DFT (LDA) run on Sr₂Ag₂In in P4/mbm, (100) face, film 8.1 angstroms in thickness (remark: doubtful) finished: electronic density of states near the Fermi level (within about 0.2 eV) = 0.596 states/eV per atom
DFT-r2SCAN run on Ba₂ThCu₂S₅ in C2/m, (010) face, film 4.1 angstroms in thickness finished: ionization potential = 4.11 eV
DFT-PBEsol run on BaSrPtO3 in C2/m, (100) surface, 19.4 Å film finished: E_surf = 0.59 J/m^2
DFT-PBEsol run on Mg5RhAg in P4/mmm, Pd substituting for Rh, 1 in 4 finished: electronic density of states near the Fermi level (within about 0.4 eV) = 0.416 states/eV per atom
r²SCAN+D3(BJ) run on Li₂IrBr₆ in R-3 finished: formation energy per atom = -1.14 eV per atom
DFT-PBEsol run on double perovskite Ba₂LuIrO₆, neutral Ba monovacancy (VBa), calculated in a cell of 30 atoms finished: electronic density of states near the Fermi level (within about 0.4 eV) = 0.454 states/eV per atom, spin polarization near the Fermi level = -0.26 %, net spin magnetization integrated over the cell = 6.382 μB, highest spin magnetic moment among all atomic sites = 0.963 μB
DFT-r2SCAN run on Y₂IrPt₃Al₄ in P-4m2, Sn replacing Al (SnAl) (site 1 of 3), 1 out of 16 finished: lattice parameter a = 4.196 angstrom, c = 10.38 angstrom, average nearest-neighbor distance at the 4-coordinate dopant site = 2.630 angstrom, relative change in mean atomic volume = 1.015 %
DFT-PBEsol run on Ga3AlPSb3 in P3m1, (11-20) surface, 4.2 Å film finished: computed band gap = 1.44 eV
DFT-r2SCAN run on U₂O₄BrCl, two-dimensional crystal finished: highest spin magnetic moment among all atomic sites = 0.868 μB, mixing enthalpy ΔH_mix with respect to UO₂Br and UO₂Cl in the same 2D structure = -6.795 meV atom⁻¹
DFT (LDA) run on W₃MoCr₂ in P4/mmm, (110) face, film 6.5 angstroms in thickness finished: computed band gap = 0.00 eV
vdW-DF2 run on LaYNi₄Sn₂ in P-6m2, (11-20) face, film 10.9 angstroms in thickness (remark: doubtful: it includes the strain energy of another functional's geometry) finished: E_surf = 0.90 J/m^2
DFT-HSE06 run on BaLaAuTe₃ in P2₁/m, neutral Ba-on-La antisite defect (BaLa), calculated in a cell of 24 atoms (remark: doubtful) finished: computed widest band gap in the vicinity of the Fermi level = 0.901 eV
DFT-PBEsol run on FeRhPdZn in F-43m finished: mean atomic volume = 13.3 Å³ per atom
DFT-r2SCAN run on Sr₂Cu₄GeAs₃ in P-4m2 finished: lattice parameter a = 4.247 angstrom, c = 10.25 angstrom
DFT-r2SCAN run on In₄S₃Se₂Te in Cm finished: electronic density of states near the Fermi level (within about 0.4 eV) = 0.057 states/eV per atom
PBEsol+D3 run on GaAl₂As₃ in P3m1, (11-20) face, film 6.0 angstroms in thickness finished: ionization potential = 5.23 eV
HISS run on Mg₄Ag₃ in I4/mmm, (100) face, film 5.0 angstroms in thickness finished: work function Φ = 3.65 eV
vdW-DF-C09 run on SnGe5 in Cmc21, (110) surface, 12.3 Å film, hydrogen-capped finished: ionization potential = 4.36 eV
DFT-r2SCAN run on Sc3AgAl3Ge2 in P-62m, (10-10) surface, 11.7 Å film finished: E_surf = 1.18 J/m^2
RS-DDH run on Ni₂SiO₄ spinel finished: computed widest band gap in the vicinity of the Fermi level = 4.213 eV, computed highest occupied to lowest unoccupied eigenvalue gap = 4.213 eV, highest spin magnetic moment among all atomic sites = 1.692 μB; vs measured: Ni2SiO4 (Pnma): ordered moment 2.03 μB (for Ni, 2 K, neutron powder diffraction)
DFT-PBEsol run on K₂CuNbSe₄ in Fddd, (010) face, film 16.7 angstroms in thickness finished: ionization potential = 4.63 eV
DFT-HSE06 run on BaAg₁₀Zn₂ in P-1, neutral Ag monovacancy (VAg) (site 6 of 6), calculated in a cell of 26 atoms finished: electronic density of states near the Fermi level (within about 0.4 eV) = 0.293 states/eV per atom
MS-PBEl run on Ta5Rh in Cmmm, (010) surface, 13.6 Å film finished: work function Φ = 4.63 eV
DFT-r2SCAN run on Ce₂Si₇ in Cmmm, (110) face, film 17.1 angstroms in thickness (remark: doubtful: the average over energy may be far from the value at the Fermi level itself, and can even change the other way) finished: electronic density of states near the Fermi level (within about 0.2 eV) = 0.825 states/eV per atom
r²SCAN+D4+SOC run on La6NSe3S2 in C2/m, (010) surface, 12.3 Å film finished: work function Φ = 2.53 eV
DFT-HSE06 run on NaC4N3 in P-1, P substituting for N (site 1 of 3), 1 in 18 finished: substitution energy = 1.66 eV
DFT (LDA) run on Al₂WO₆ in P-31m, (11-20) face, film 4.8 angstroms in thickness finished: electron affinity χ = 4.82 eV
DFT-r2SCAN run on La₃Ir in Pnma, (100) face, film 3.7 angstroms in thickness finished: work function Φ = 2.52 eV
PET-MAD-S 1.6 (machine-learned potential) run on Fr2NaAlCl6 in Fm-3m, (110) surface, 14.6 Å film finished: E_surf = 0.26 J/m^2
rev-vdW-DF2+SOC run on Mn₂CoO₆ in P-31m finished: highest spin magnetic moment among all atomic sites = 2.639 μB, largest magnitude of the atomic orbital moment μL = 0.019 μB
DFT-PBEsol run on WRh₃ in C2/m, neutral W-on-Rh antisite defect (WRh) (site 2 of 3), supercell size: 32 atoms, chemical potential limit: Rh-rich finished: E_form = 1.79 eV
DFT (LDA) run on Al₈Sb₃P₅ in C2 (remark: doubtful: it includes the strain energy of another functional's geometry) finished: formation energy per atom = -0.30 eV per atom